Computed values

| Crystal | Symmetry | System | Functional | Remark | Result | lab value |
|---|---|---|---|---|---|---|
| BaNaP | P-62m, #189 | - | PBEsol | - | lattice constant a 7.853 Å; lattice constant c 4.632 Å; density 3.852 g/cm³; mean distance to the nearest neighbour 3.088 Å | a = 7.94, c = 4.676 Å (diffraction) |
| Cu4Ti3 | I4/mmm, #139 | ε_biax = -1% in the (001) plane | r2SCAN | - | lattice constant a 3.083 Å; lattice constant c 19.99 Å; density 6.951 g/cm³; mean distance to the nearest neighbour 2.561 Å; shortest distance from Ti to its first shell of neighbours 2.600 Å; longest distance from Ti to its first shell of neighbours 3.176 Å | unstrained Cu4Ti3 (tetragonal, I4/mmm): a = 3.13, c = 19.94 Å |
| AsP3 | R3, #146 | - | r2SCAN | - | lattice constant a 7.915 Å; lattice constant c 4.550 Å; density 3.387 g/cm³; mean distance to the nearest neighbour 2.260 Å | - |
| epsilon-Ti2N | P42/mnm | +0.75% uniaxial strain along [110] | r2SCAN | - | lattice constant a 4.950 Å; lattice constant c 3.019 Å; density 4.927 g/cm³; mean distance to the nearest neighbour 2.072 Å; shortest distance from Ti to its first shell of neighbours 2.068 Å; longest distance from Ti to its first shell of neighbours 2.088 Å | unstrained Ti2N (P42/mnm): density = 4.913 g/cm³ (X-ray density); unstrained Ti2N (rutile, P42/mnm): a = 4.945, c = 3.034 Å |
| Ti3InN | Pm-3m | - | r2SCAN | - | lattice constant a 4.188 Å; density 6.158 g/cm³; mean distance to the nearest neighbour 2.268 Å; mean distance from Ti to its 2 nearest neighbours 2.094 Å | a = 4.19 Å (perovskite), density = 6.15 g/cm³ (cubic, X-ray density) |
| ZrSnO4 | I-4m2 | - | r2SCAN | - | lattice constant a 3.974 Å; lattice constant c 10.73 Å; density 5.369 g/cm³; mean distance to the nearest neighbour 2.060 Å; shortest distance from Sn to another atom 2.051 Å | - |
| TiZrF6 | Fm-3m, #225 | - | r2SCAN | not the ground state | lattice constant a 8.176 Å; density 3.076 g/cm³; mean distance to the nearest neighbour 2.039 Å; mean distance from F to its 2 nearest neighbours 2.044 Å | a = 8.21 Å (diffraction) |
| inverse Heusler SnRuMn2 | F-43m, #216 | ε_biax = -1% in the (111) plane | r2SCAN | - | lattice constant a 6.281 Å; density 8.836 g/cm³; mean distance to the nearest neighbour 2.708 Å; shortest distance from Sn to its first shell of neighbours 2.713 Å; longest distance from Sn to its first shell of neighbours 2.740 Å; strain normal to the (111) plane 0.611 % | - |
| RuAsSe | P21/c, #14 | - | r2SCAN | - | lattice constant a 6.103 Å; lattice constant b 6.088 Å; lattice constant c 6.172 Å; density 7.991 g/cm³; mean distance to the nearest neighbour 2.448 Å; β of the conventional cell 112.5 ° | density = 8.11 g/cm³ (arsenopyrite type, 298 K, X-ray density) |
| In6Ir | P4/mmm, #123 | - | r2SCAN | - | lattice constant a 4.589 Å; lattice constant c 7.996 Å; density 8.688 g/cm³; mean distance to the nearest neighbour 2.902 Å; shortest distance from In to its first shell of neighbours 2.765 Å; longest distance from In to its first shell of neighbours 3.360 Å | - |
| GaCu2Au4 | I4/mmm, #139 | - | r2SCAN | - | lattice constant a 5.847 Å; lattice constant c 6.750 Å; density 14.17 g/cm³; mean distance to the nearest neighbour 2.668 Å | - |
| La2PtO2 | I4/mmm | - | r2SCAN | - | lattice constant a 3.954 Å; lattice constant c 12.80 Å; density 8.378 g/cm³; mean distance to the nearest neighbour 2.561 Å | - |
| IrY2Si2 | P4/mbm, #127 | - | r2SCAN | - | lattice constant a 6.497 Å; lattice constant c 4.477 Å; density 7.490 g/cm³; mean distance to the nearest neighbour 2.626 Å | - |
| Ru2ZrHfSb2 | P-4m2, #115 | ε_[110] = +2.4%, uniaxial | r2SCAN | - | lattice constant a 4.489 Å; lattice constant c 6.257 Å; density 9.427 g/cm³; mean distance to the nearest neighbour 2.733 Å; shortest distance from Hf to its first shell of neighbours 2.728 Å; longest distance from Hf to its first shell of neighbours 2.728 Å | - |
| AuLaS2 | P21/m, #11 | - | PBEsol | - | lattice constant a 4.446 Å; lattice constant b 5.568 Å; lattice constant c 10.01 Å; density 5.475 g/cm³; mean distance to the nearest neighbour 2.582 Å; β of the conventional cell 101.6 ° | - |
| MgSe2 | C2/m, #12 | - | PBEsol | - | lattice constant a 6.749 Å; lattice constant b 4.420 Å; lattice constant c 5.343 Å; density 4.169 g/cm³; mean distance to the nearest neighbour 2.509 Å; β of the conventional cell 114.4 ° | - |
| Sr2AlNbO6 (strontium aluminum niobate) | Fm-3m, #225 | - | r2SCAN | - | lattice constant a 7.789 Å; density 5.497 g/cm³; mean distance to the nearest neighbour 2.087 Å; mean distance from Sr to its 12 nearest neighbours 2.754 Å | a = 7.779 Å (295 K, X-ray powder diffraction) |
| LaAg2GeSi | I4mm | - | r2SCAN | - | lattice constant a 4.336 Å; lattice constant c 10.81 Å; density 7.438 g/cm³; mean distance to the nearest neighbour 2.649 Å; shortest distance from Ge to its first shell of neighbours 2.395 Å; longest distance from Ge to its first shell of neighbours 2.691 Å | - |
| MoLaN3 | Pmc21, #26 | ε_[010] = +0.8%, uniaxial | r2SCAN | - | lattice constant a 3.862 Å; lattice constant b 5.801 Å; lattice constant c 6.023 Å; density 6.815 g/cm³; mean distance to the nearest neighbour 1.974 Å; shortest distance from Mo to its first shell of neighbours 1.788 Å | - |
| Co2CaSiP | Fmm2, #42 | - | r2SCAN | - | lattice constant a 5.379 Å; lattice constant b 5.382 Å; lattice constant c 9.780 Å; density 5.090 g/cm³; mean distance to the nearest neighbour 2.375 Å; mean distance from Co to its 4 nearest neighbours 2.235 Å | - |
| Co2Mo | Cmcm, #63 | at a pressure of 10 GPa | r2SCAN | - | lattice constant a 2.567 Å; lattice constant b 13.11 Å; lattice constant c 4.057 Å; density 10.40 g/cm³; mean distance to the nearest neighbour 2.495 Å; shortest distance from Mo to its first shell of neighbours 2.491 Å | - |
| GaInSeTe | P3m1, #156 | - | r2SCAN+D3(BJ) | - | lattice constant a 4.040 Å; lattice constant c 17.02 Å; density 5.400 g/cm³; mean distance to the nearest neighbour 2.628 Å; shortest distance from Se to its first shell of neighbours 2.555 Å; longest distance from Se to its first shell of neighbours 2.649 Å | - |
| AgY3 | P4/mmm, #123 | - | r2SCAN | - | lattice constant a 3.575 Å; lattice constant c 9.027 Å; density 5.391 g/cm³; mean distance to the nearest neighbour 3.246 Å; mean distance from Ag to its 8 nearest neighbours 3.137 Å | - |
| AlRaO6I | P312, #149 | - | r2SCAN | - | lattice constant a 5.079 Å; lattice constant c 6.018 Å; density 5.878 g/cm³; mean distance to the nearest neighbour 1.988 Å | - |
| SrCaLa4In2N2 | I4/mmm | +3.6% uniaxial strain along [110] | r2SCAN | - | lattice constant a 7.358 Å; lattice constant c 10.14 Å; density 5.700 g/cm³; mean distance to the nearest neighbour 2.758 Å; shortest distance from Ca to its first shell of neighbours 2.462 Å; longest distance from Ca to its first shell of neighbours 2.462 Å | - |
| β-TaNO | P21/c | -1% biaxial strain in the (001) plane | r2SCAN | - | lattice constant a 4.921 Å; lattice constant b 4.985 Å; lattice constant c 5.218 Å; density 11.09 g/cm³; mean distance to the nearest neighbour 2.007 Å; shortest distance from Ta to its first shell of neighbours 1.990 Å | TaNO (baddeleyite (monoclinic), P21/c): a = 4.967, b = 5.035, c = 5.183 Å (300 K, powder XRD, on the paper's own axes) |
| WBaAs3 | C2/m, #12 | at a pressure of 4.5 GPa | r2SCAN | - | lattice constant a 16.88 Å; lattice constant b 4.519 Å; lattice constant c 7.056 Å; density 6.830 g/cm³; mean distance to the nearest neighbour 2.559 Å; shortest distance from As to its first shell of neighbours 2.360 Å | - |
| SnZnCu2Se3Te | Cm, #8 | - | r2SCAN | - | lattice constant a 8.232 Å; lattice constant b 8.170 Å; lattice constant c 7.111 Å; density 5.742 g/cm³; mean distance to the nearest neighbour 2.462 Å; β of the conventional cell 125.2 ° | - |
| NiInF6 | R-3, #148 | ε_[0001] = -1.5%, uniaxial | r2SCAN | doubtful: two programs disagree under PBEsol | lattice constant a 5.117 Å | - |
| CuCoWTi | Pmmm, #47 | ε_[001] = +1%, uniaxial | r2SCAN | - | lattice constant a 3.535 Å; lattice constant b 3.758 Å; lattice constant c 3.972 Å; density 11.15 g/cm³; mean distance to the nearest neighbour 2.579 Å; shortest distance from Ti to its first shell of neighbours 2.579 Å | - |
| Ba2SrCl6 | P-62m | - | r2SCAN | - | lattice constant a 8.041 Å; lattice constant c 4.486 Å; density 3.801 g/cm³; mean distance to the nearest neighbour 3.109 Å | - |
| LaRh2NiB | P4/mmm | - | r2SCAN | - | lattice constant a 4.262 Å; lattice constant c 4.080 Å; density 9.279 g/cm³; mean distance to the nearest neighbour 2.259 Å; mean distance from Ni to its 2 nearest neighbours 2.040 Å | - |